DFT results

tetragonal AuPb3 (space group #121) by PET-OMAD-S (machine-learned potential) -> formation energy -0.05 eV/atom [expt.: formation enthalpy -0.01658 eV/atom (298 K, drop solution calorimetry in liquid lead)]
Al5N3As2 (space group C2) by r²SCAN -> formation energy -0.98 eV/atom
orthorhombic Sr2Cu4GeAs3 (space group #21) by WC -> density of states within about 0.4 eV of the Fermi level 0.311 states/eV per atom
rhombohedral Zn2Si33C35 (space group #146), widely separated impurity pair by r²SCAN (remark: doubtful: the moment doesn't fit the electron count, so bands are partly filled on this k-mesh) -> calculated widest gap near the Fermi level 1.838 eV, calculated gap between filled and empty levels 0.000 eV
Mo3InS3 (space group P63/m) by PET-MAD-S 1.6 (machine-learned potential) -> shear modulus (Hill average) 15.01 GPa, Young's modulus (Hill average) 40.09 GPa, elastic constant C11 41.79 GPa, elastic constant C12 29.78 GPa, elastic constant C13 14.59 GPa, elastic constant C33 224.5 GPa
YScO3 (space group R-3), neutral Sc vacancy, 40-atom cell, from the pure elements by r²SCAN -> formation energy 14.27 eV
CaMgNbN3 (space group C2) by optB88-vdW -> electron effective mass 0.60 m_e
orthorhombic Ir4Co2Ru3 (space group #71) by PBEsol+DMFT -> largest lasting moment of a d shell in the paramagnet 0.293 μB, largest instantaneous moment of a d shell 1.567 μB, mass enhancement of the quasiparticles 1.277
orthorhombic HfZr5C2P2 (space group #38) by GGA-PBEsol -> volume 16.1 Å³/atom
tetragonal Sc2TiSnN (space group #123), substitutional vanadium impurity at the Sc site, 1 of 12 replaced by GGA-PBEsol -> substitution energy 1.65 eV
tetragonal CaIn2Bi (space group #123), neutral vacancy on the In sublattice, simulation box of 32 atoms by GGA-PBEsol -> density of states within about 0.4 eV of the Fermi level 0.453 states/eV per atom
monoclinic HfTe3 (space group #11) by optB88-vdW -> density of states within about 0.4 eV of the Fermi level 0.334 states/eV per atom
tetragonal ordered Mg0.5Zn0.5O (space group #129), (100) slab, slab thickness = 7.5 Å by r²SCAN+rVV10 -> ionization potential 4.63 eV
triclinic AgHg2I5 (space group #1), neutral vacancy on the Ag sublattice, pure-element reservoirs, 32-atom supercell by optB88-vdW (remark: doubtful: it includes the strain energy of another functional's geometry) -> formation energy 0.90 eV
tetragonal Ba2Au5As3 (space group #115) by r²SCAN -> calculated band gap 0.00 eV
hexagonal Y2NiAs2 (space group #194), substitutional Sc impurity at the Y site, 1 of 12 replaced by HSE (remark: doubtful: it includes the strain energy of another functional's geometry) -> substitution energy 0.50 eV